Calculated properties

Within PBE, orthorhombic Hf₂O₈TiZr (space group Pmm2, No. 25) is found to have an a-axis length of 3.971 Å, a lattice constant b of 6.368 Å, a c lattice constant of 9.519 Å, a crystal density of 4.306 g/cm3, an average nearest-neighbor distance ⟨dNN⟩ of 1.942 Å and a d_min(Zr–first shell) of 1.964 Å.
Within PBEsol, PbGe7 (space group P3m1) (at 1 GPa) is found to have an a-axis length of 4.076 Å, a c lattice constant of 13.59 Å, a crystal density of 6.080 g/cm3, an average nearest-neighbor distance ⟨dNN⟩ of 2.482 Å, a d_min(Pb–first shell) of 2.630 Å and a maximum distance from Pb to its first-shell neighbors of 2.697 Å.
Within PBEsol, hexagonal GePt₂ (space group P6₃/mmc, No. 194) is found to have an a-axis length of 4.194 Å, a c lattice constant of 6.003 Å, a crystal density of 16.80 g/cm3 and an average nearest-neighbor distance ⟨dNN⟩ of 2.564 Å.
Within PBE, rhombohedral AlB₃N₄ (space group R3m, No. 160) (at 3 GPa) is found to have an a-axis length of 2.702 Å, a c lattice constant of 26.65 Å, a crystal density of 3.413 g/cm3, an average nearest-neighbor distance ⟨dNN⟩ of 1.579 Å, a d_min(B–first shell) of 1.525 Å and a maximum distance from B to its first-shell neighbors of 1.648 Å.
Within PBE, monoclinic Co₃NiSi₈ (space group C2/m, No. 12) (-3.6% uniaxial strain along [001]) is found to have an a-axis length of 12.78 Å, a lattice constant b of 3.857 Å, a c lattice constant of 6.348 Å, a crystal density of 4.968 g/cm3, an average nearest-neighbor distance ⟨dNN⟩ of 2.300 Å and a d_min(Ni–first shell) of 2.332 Å.
Within PBE, cubic Co₆FeMn (space group Fm3̄m, No. 225) is found to have an a-axis length of 7.080 Å and a mean Co-site bond distance (CN = 12) of 2.503 Å.
Within PBE, monoclinic IrLi₄O₆Ru (space group C2, No. 5) is found to have an a-axis length of 5.115 Å, a lattice constant b of 8.845 Å, a c lattice constant of 5.180 Å, a crystal density of 6.260 g/cm3, an average nearest-neighbor distance ⟨dNN⟩ of 2.049 Å and a lattice angle β of the conventional cell of 109.2 deg.
orthorhombic CaCrKO₃ (space group Cmce, No. 64) was studied in PBE+U, where its a-axis length equals 5.603 Å, its lattice constant b equals 11.07 Å and its c lattice constant equals 11.91 Å.
Within PBE, hexagonal AuGeLu (space group P6₃mc, No. 186) (+0.5% uniaxial strain along [0001]) is found to have an a-axis length of 4.443 Å, a c lattice constant of 7.206 Å, a crystal density of 11.98 g/cm3, an average nearest-neighbor distance ⟨dNN⟩ of 2.751 Å, a d_min(Lu–first shell) of 2.947 Å and a maximum distance from Lu to its first-shell neighbors of 3.603 Å. Experimentally, unstrained AuGeLu (P63mc) has a = 4.377, c = 7.117 Å (single crystal, 295 K, single-crystal X-ray diffraction).
cubic FeNi₂O₄ (space group Fd3̄m, No. 227) was studied in PBE (remark: doubtful), where its a-axis length equals 8.122 Å, its crystal density equals 5.883 g/cm3 and its average nearest-neighbor distance ⟨dNN⟩ equals 1.872 Å.
rhombohedral GaMg₂Ni₃ (space group R3̄m, No. 166) (+1.5% uniaxial strain along [1-100]) was studied in PBEsol, where its a-axis length equals 5.010 Å, its c lattice constant equals 11.33 Å, its crystal density equals 6.012 g/cm3, its average nearest-neighbor distance ⟨dNN⟩ equals 2.506 Å, its d_min(Ni–first shell) equals 2.373 Å and its maximum distance from Ni to its first-shell neighbors equals 2.879 Å.
Within PBE, monoclinic AsIn₆P₄Sb (space group C2, No. 5) is found to have an a-axis length of 6.115 Å, a lattice constant b of 18.29 Å, a c lattice constant of 6.113 Å, a crystal density of 4.904 g/cm3, an average nearest-neighbor distance ⟨dNN⟩ of 2.618 Å and a lattice angle β of the conventional cell of 90.01 deg.